Ca2NBr (space group R-3m)
functional: sX-LDA
calculated band gap: 3.17 eV

Zn2CdHgS3Se (space group Amm2, #38), under biaxial strain of +2.25% in the (100) plane
functional: ωB97X
calculated band gap: 5.78 eV

VZrCN (space group R3m, #160)
functional: r²SCAN+SOC
calculated band gap: 0.00 eV

ScInS3 (space group P2_1/m, #11), uniaxial strain ε = -0.75% along [010]
functional: DD-RSH-CAM
calculated band gap: 3.37 eV

GaAl3PSb3 (space group Pm, #6)
functional: HSE06
calculated band gap: 1.20 eV

In6PAs5 (space group P-4m2, #115)
functional: r²SCAN0
calculated band gap: 1.34 eV

Cs2TiF4Cl2 (space group C2/m), +1.6% biaxial strain in the (001) plane, other dimensions held
functional: DSH
calculated band gap: 8.20 eV

CdO (space group R3m, #160)
functional: HSE06
calculated band gap: 1.07 eV
experimental value: CdO (Fm-3m): band gap = 0.84 eV (100 K, thermoreflectance)

BaMgS2O8 (space group R-3)
functional: HSE06
calculated band gap: 8.16 eV

Ge2SeTe (space group R3m, #160)
functional: r²SCAN0
calculated band gap: 1.01 eV

TiO2(B), uniaxial strain ε = +0.5% along [001]
functional: HISS
calculated band gap: 5.13 eV
experimental value: TiO2 (TiO2 (B), C2/m): band gap = 3.0 eV (n-type)

Cs4LiI5 (space group R-3m, #166)
functional: HSE06
calculated band gap: 4.53 eV

ZnS (space group P3m1, #156), under biaxial strain of +2% in the (11-20) plane, other dimensions fixed
functional: HSE06
calculated band gap: 3.18 eV
experimental value: unstrained ZnS (phase not stated): band gap = 3.67 eV (direct)

CdZn2SSe2 (space group Cm, #8), uniaxial strain ε = +3% along [100]
functional: AM05
calculated band gap: 0.86 eV

fct FePt, +3% strain along the [100] axis, no transverse cell relaxation
functional: r²SCAN+SOC
calculated band gap: 0.00 eV

Li2ClI (space group I-42d, #122)
functional: GW (G0W0@r²SCAN)
calculated band gap: 6.99 eV

HgPbS (space group P3m1, #156), keeping the HgSnS lattice
functional: WC
calculated band gap: 0.00 eV

SrAu2Ga (space group R-3m, #166)
functional: HISS
calculated band gap: 0.00 eV

Hf2SnSSe5 (space group P3m1, #156), uniaxial strain ε = +2.4% along [11-20]
functional: HSE06+D3(BJ)
calculated band gap: 0.98 eV

SiSn (space group P-6m2, #187), under biaxial strain of -0.8% in the (0001) plane
functional: B3PW91
calculated band gap: 1.12 eV

NiSiGe (space group F-43m)
functional: optPBE-vdW
calculated band gap: 0.00 eV

Al3PAs2 (space group P3m1, #156)
functional: r2SCAN
calculated band gap: 1.73 eV

La4AlGa3 (space group Cm, #8), under biaxial strain of +1% in the (001) plane
functional: PBEsol
calculated band gap: 0.00 eV

PtSeO4 (space group I-4, #82)
functional: PBEsol
remark: doubtful: two programs disagree under PBEsol
calculated band gap: 0.86 eV